Crystal  Symmetry  System  Functional  Remark  Result  lab value
TiSSe  P21/m  -  PBE+D3(BJ)  -  ΔH_f -1.28 eV/atom  -
B1 CdTe  -  -  SCAN  without LO-TO splitting  highest-frequency Γ mode without LO–TO splitting 73 cm⁻¹  CdTe (F-43m): highest zone-centre phonon = 141 cm⁻¹ (Raman scattering)
gray tin (Sn)  -  +1.5% uniaxial strain parallel to [111]  DFT (PBE)  -  electronic DOS in a window of about ±0.2 eV centered on the Fermi energy 0.064 states/eV per atom  -
Si2CGe  I-42d  -1.5% biaxial strain in the (100) plane  optB88-vdW  -  calculated energy band gap 0.42 eV  -
AuAlAsI  R3m  +0.8% biaxial strain in the (0001) plane  DFT (PBE)  -  calculated energy band gap 0.88 eV  -
Cs2NaYF6  Fm-3m  -  DFT (LDA)  without LO-TO splitting  highest-frequency Γ mode without LO–TO splitting 494 cm⁻¹  highest zone-centre phonon = 468 cm⁻¹
CaZn2  P6/mmm  +2% equibiaxial strain in (0001)  DFT (r2SCAN)  -  electronic DOS in a window of about ±0.2 eV centered on the Fermi energy 0.605 states/eV per atom; mean carrier speed at the Fermi energy 5.926 10⁵ m/s; mean in-plane stress σ_∥ (positive = tensile) 1.196 GPa  -
GaAlN2  Pmn21  -  PBE0@PBE  -  calculated lowest direct band-gap energy E_dir 4.693 eV  -
PbGeSiN4  Pm  -  PET-OMAD-S+D3(BJ) (machine-learned potential)  -  bulk modulus B 146 GPa  -
Ta3NbO10  Pm  (001) plane strained biaxially by +3.6%, remaining dimensions unchanged  DFT (LDA)  -  electron effective mass 1.19 m_e  -
MoSSe  P-6m2  -  PBE0@PBE  -  calculated energy band gap 1.86 eV  MoSSe (P3m1): optical gap = 1.78 eV (film, 1 layer, 0 K, photoluminescence of the neutral exciton)
Fe2PtNi  Cmmm  -  EAM (force field)  -  shear modulus (VRH average) 49.35 GPa; Young's modulus (Voigt–Reuss–Hill average) 135.1 GPa; ν (Hill average) 0.369; polycrystalline longitudinal sound velocity 4.300 km/s; polycrystalline shear wave velocity 1.960 km/s; Debye temperature (elastic) 288.8 K  -
YF3  Pm-3m  -  hybrid DFT (HSE06)  -  calculated energy band gap 9.21 eV  -
Ni2O2Se  I41md  under 4.5 GPa  rSCAN  -  electronic DOS in a window of about ±0.2 eV centered on the Fermi energy 0.618 states/eV per atom; near-E_F spin polarization 37.58 %; maximum local spin moment 1.007 Bohr magnetons  -
LiNiSeTe  R3m  at 12 GPa  PW91  -  average volume per atom 16.3 A^3/atom  -
GeBi3SbTe7  P3m1  -  DFT (LDA)  doubtful: the gap is so narrow that the bands may be inverted  electron effective mass 0.11 m_e  -
NaCl-type LaTe  -  -  PET-OMat-S (machine-learned potential)  -  ΔH_f -1.60 eV/atom  formation enthalpy = -279.2 kJ/mol (298 K, Knudsen effusion mass spectrometry)
TiMo3Al2C2  P3m1  +1% uniaxial strain parallel to [0001]  MACE-MPA-0 (machine-learned potential)  -  average volume per atom 13.4 A^3/atom  -
SrPd2As2  P4/nmm  -  DFT (PBEsol)  -  ΔH_f -0.80 eV/atom  -
NaCl-type AlP  -  -  GFN1-xTB (tight binding)  -  Debye temperature (elastic) 480.5 K  AlP (F-43m): Debye temperature = 687 K (300 K)
PbSiC2  P3m1  -  DFT (PBE)  doubtful  ⟨ε_∞⟩ 11.13  -
Sr2ZrSnO6  I4/m  -  rigid-ion Morse (force field)  -  average volume per atom 13.7 A^3/atom  -
Ba4Fe2In2O9  Fmmm  -  PBE+U  -  ΔH_f -2.36 eV/atom  -
C40 TaSi2  P6422  +3% uniaxial strain along [1-100]  SCAN  -  average volume per atom 14.6 A^3/atom  unstrained TaSi2 (P6422): volume = 14.47 Å³/atom (diffraction)
Ba2RuSnO6  P4/mmm  -  DFT (PBE)  -  average volume per atom 13.9 A^3/atom  -
AgCd2AlS4  Pmn21  +2% equibiaxial strain in (001)  MACE-MPA-0 (machine-learned potential)  -  E_strain 5.274 meV atom⁻¹; mean in-plane stress σ_∥ (positive = tensile) 1.721 GPa  -
C15 NaPt2  Fd-3m  -  DFT (r2SCAN)  doubtful  electronic DOS in a window of about ±0.2 eV centered on the Fermi energy 0.382 states/eV per atom  -
Mn3CoNi4  Cmmm  -  MEAM (force field)  doubtful: it relaxed to a cell whose proportions differ from the given one's by over 8%  average volume per atom 11.5 A^3/atom  -
AgCuAl2  P4mm  on the lattice of AgCuIn2  DFT (r2SCAN)  doubtful  mean carrier speed at the Fermi energy 9.979 10⁵ m/s  -
Ag2AuSn  Pmm2  -  LAK  doubtful: it includes the strain energy of another functional's geometry  ΔH_f 0.06 eV/atom  -
InGaAlN3  Cm  -  HSE06@PBE  -  calculated energy band gap 2.22 eV  -
Al2BiBr  Cm  -  r2SCAN+D3(BJ)-ATM  -  m_h* (harmonic average over directions) 0.351 m_e  -